C3H9IGe (space group P21/m), on the lattice of C3H9ISn by SG4 => computed bandgap energy 4.01 eV
LaCoGe (space group P4/nmm), spins alternating (100) planes by HSE06 hybrid DFT => computed bandgap energy 0.00 eV
In4Al3NP6 (space group R3m), on the lattice of In4Al3NAs6 by r2SCAN meta-GGA => computed bandgap energy 0.00 eV
strontium lanthanum tantalum oxide Sr2LaTaO6 (space group C2/m), -3% biaxial strain in the (001) plane, other dimensions held by revTPSS => computed bandgap energy 3.72 eV
Mg2Ni10As3P (space group C2), +3% biaxial strain in the (010) plane, other dimensions held by HSEsol => computed bandgap energy 0.00 eV
BiAs2PSe2Te4 (space group Pm) by HSE06 hybrid DFT => computed bandgap energy 0.47 eV
silver copper sulfide AgCuS (space group Pnma) by HSE06 hybrid DFT => computed bandgap energy 1.33 eV [measured: AgCuS (room-temperature orthorhombic (beta), Cmc21): band gap = 0.9 eV (optical diffuse reflectance)]
ordered Sn0.5Ge0.5 (space group Amm2) by PBEsol+SOC => computed bandgap energy 0.00 eV
intermetallic YZnAl (space group P63/mmc) by N12-SX => computed bandgap energy 0.00 eV
Ag4Al5 (space group P-1) by HSE12s+SOC => computed bandgap energy 0.00 eV
scandium yttrium gallium nitride Sc3Y2Ga2N7 (space group R3m), +2.4% biaxial strain in the (0001) plane, other dimensions held by GGA-PBEsol => computed bandgap energy 0.40 eV
CN6O (space group Pnma), +2.25% biaxial strain in the (001) plane by DFT-LDA => computed bandgap energy 3.46 eV
Cd3ZnSSe3 (space group P3m1), +1.5% uniaxial strain along [1-100], other dimensions held by r2SCAN meta-GGA => computed bandgap energy 1.02 eV
intermetallic Fe6CoPt2Ni (space group P4mm), at 7.5 GPa by PBEsol+DMFT => computed bandgap energy 0.00 eV
tantalum oxide Ta2O5 (space group Pbam) by HSE06@PBE => computed bandgap energy 4.86 eV [measured: Ta2O5 (phase not stated): band gap = 4.0 eV (n-type)]
MnS (space group P42/mnm), at 2.5 GPa by GGA-PBEsol => computed bandgap energy 0.83 eV
HfSiO4 (space group I41/amd), +1% biaxial strain in the (001) plane, other dimensions held by HSE06 hybrid DFT => computed bandgap energy 7.12 eV [measured: unstrained HfSiO4 (amorphous): band gap = 6.0 eV]
Bi3SbSeTe5 (space group R3m), +3% biaxial strain in the (0001) plane by B1WC => computed bandgap energy 0.69 eV
In4Ga2Te3Se3 (space group P3m1), at 2 GPa by HSE06+D3 => computed bandgap energy 0.96 eV
Pb2Cd2S3Se (space group P4/mmm) by HSE06 hybrid DFT => computed bandgap energy 0.00 eV
niobium palladium silicide NbPdSi (space group Pnma), +2.4% biaxial strain in the (010) plane, other dimensions held by HSE06 hybrid DFT => computed bandgap energy 0.00 eV
TiSn3S4Te4 (space group C2), +1.5% biaxial strain in the (100) plane by OFR2 => computed bandgap energy 0.00 eV
intermetallic NbMoAl6 (space group P4/mmm), -4.5% uniaxial strain along [001] by r2SCAN meta-GGA => computed bandgap energy 0.00 eV
A15 Cr3Rh (space group Pm-3n), +1.5% shear strain between [110] and [001] by HSE06 hybrid DFT => computed bandgap energy 0.00 eV [measured: unstrained Cr3Rh (A15, Pm-3n): band gap = 0 eV (a metal, no gap)]
lutetium aluminum silicide LuAlSi2 (space group P-3m1) by HISS => computed bandgap energy 0.00 eV
intermetallic LaCuGa (space group P63/mmc) by HSE06 hybrid DFT => computed bandgap energy 0.00 eV
intermetallic ZrCu4Cd (space group F-43m) by HSE12 => computed bandgap energy 0.00 eV
intermetallic Rh7Ag (space group Fm-3m), +1.2% biaxial strain in the (001) plane by r²SCAN+rVV10 => computed bandgap energy 0.00 eV
intermetallic Mn3CoNi4 (space group P4/mmm), -3% biaxial strain in the (001) plane by TASK => computed bandgap energy 0.00 eV
beryllium manganese oxide BeMnO2 (space group I-42d), on the lattice of BeCdO2 by HSE06 hybrid DFT => computed bandgap energy 2.83 eV
2H-ScCuO2 (space group P63/mmc), +2.4% shear strain between [1-100] and [11-20] by DD-r²SCANH => computed bandgap energy 3.93 eV [measured: unstrained ScCuO2 (phase not stated): optical gap = 3.3 eV]
Zn4GaAlO7 (space group P63/mmc), on the lattice of Zn4InAlO7 by GGA-PBEsol => computed bandgap energy 1.07 eV